DFT results

compound, symmetry, case, functional, remark, work function [eV], experiment
Al2CuRu (1 1 0) surface, "Cmme, No. 67", d_slab = 4.3 Å, PBEsol, -, 4.72, -
ordered BiSbSe0.5Te2.5, -, "Sn-on-Sb substitution (Sn(Sb)) (next to 1 Se and 5 Te) in a sheet, sublattice concentration 1/4", PBE, doubtful, 4.71, -
AgThPO, -, "(100) surface slab, approximately 8 Å thick, indexed in the unit cell of the ordered structure", PBEsol, -, 3.28, -
ScGe2SbSe5, "P3m1, No. 156", "2D form, 2-layer", HSE06, "doubtful: the step to a band edge, which was taken from another method's bands, may not hold here", 4.03, -
orthorhombic WTe2, -, "2D form, 1 ML", LDA, -, 4.47, "WTe2 (Pmn21): work function = 4.9 eV ((001) face, laser ARPES)"
L10 PtPd (1 0 1) surface, -, d_slab = 6.8 Å, PBE, -, 5.46, -
Ga2La, -, "(10-11) surface slab, slab thickness of about 9 Å", PBEsol, -, 3.52, -
Nb (1 1 0) surface, -, d_slab = 9.2 Å, PBEsol, -, 4.62, "work function = 4.33 eV ((110) face, photoelectric)"